Simulation summary

## orthorhombic TiW4 in Fmmm
EAM (force field) results
average volume per atom: 16.2 Å^3/atom

## monoclinic WAl4 in Cm, -0.5% biaxial strain in the (010) plane
PBE results
average volume per atom: 16.1 Å^3/atom

## monoclinic Ag2P2S3Te3 in Cm
MACE-MPA-0 (machine-learned potential) results
average volume per atom: 26.8 Å^3/atom

## trigonal YGe2SbTe5 in P3m1
rVV10 results
average volume per atom: 31.7 Å^3/atom

## tetragonal Fe2CoPd in P4/mmm, -3.6% biaxial strain in the (001) plane
PBE results
average volume per atom: 12.4 Å^3/atom

## Pb2MgS2Se in P-3m1
PBEsol results
average volume per atom: 23.7 Å^3/atom

## trigonal InGa2NAs2 in P3m1
PBE+D3(BJ) results
average volume per atom: 20.6 Å^3/atom

## rutile-type ZrO2 in P42/mnm, +2.4% biaxial strain in the (100) plane
PET-OMat-S+D3(BJ) (machine-learned potential) results
average volume per atom: 13.1 Å^3/atom
observed: unstrained ZrO2 (P21/c): volume = 11.72 Å³/atom (diffraction)

## monoclinic Ge2Si5C5 in Cm, at 8 GPa
LDA results
average volume per atom: 11.9 Å^3/atom

## tetragonal PbSiGe2 in P-4m2
PBE results
average volume per atom: 27.2 Å^3/atom

## hexagonal GaScO3 in P63/mmc
PET-MAD-S 1.6 (machine-learned potential) results
average volume per atom: 11.5 Å^3/atom

## trigonal Mg4CdSnO6 in P-3m1
PBEsol results
average volume per atom: 11.0 Å^3/atom

## zincblende MgSe
LDA results
average volume per atom: 25.3 Å^3/atom

## tetragonal La3Ti2N3O4 in I-4m2
PBEsol results
average volume per atom: 13.0 Å^3/atom

## tetragonal InAlSb2 in P-4m2, +1% biaxial strain in the (110) plane
revTPSS results
average volume per atom: 32.4 Å^3/atom

## CuPt-type InGaP2, +1% biaxial strain in the (0001) plane
PET-OMAD-S (machine-learned potential) results
average volume per atom: 23.1 Å^3/atom

## AgSbTi2O6 in R3, -2.25% biaxial strain in the (0001) plane
LDA+U results
remark: doubtful: it relaxed to a cell whose proportions differ from the given one's by over 8%
average volume per atom: 12.3 Å^3/atom

## rock-salt TiC, at 12 GPa
PBEsol results
average volume per atom: 9.5 Å^3/atom
observed: TiC (Fm-3m) at ambient pressure: volume = 10.13 Å³/atom (diffraction)

## zinc-blende GaAs, +0.75% biaxial strain in the (110) plane
PBE results
average volume per atom: 24.0 Å^3/atom
observed: unstrained GaAs (F-43m): volume = 22.59 Å³/atom (diffraction)

## Mg2GeSiO6 in Cc, +2.4% uniaxial strain along [010]
SevenNet-l3i5 (machine-learned potential) results
average volume per atom: 11.9 Å^3/atom

## monoclinic TaTi3Si3Ge in Pm
PBE results
average volume per atom: 15.4 Å^3/atom

## Li2CoNiO4 in Imma, started as Imma (form 1)
PBEsol results
average volume per atom: 8.1 Å^3/atom

## MoZn3 in Pm-3m
PBE results
average volume per atom: 14.4 Å^3/atom

## Y4Sc3InN8 in P2/m, -1% uniaxial strain along [001]
PBEsol results
average volume per atom: 12.8 Å^3/atom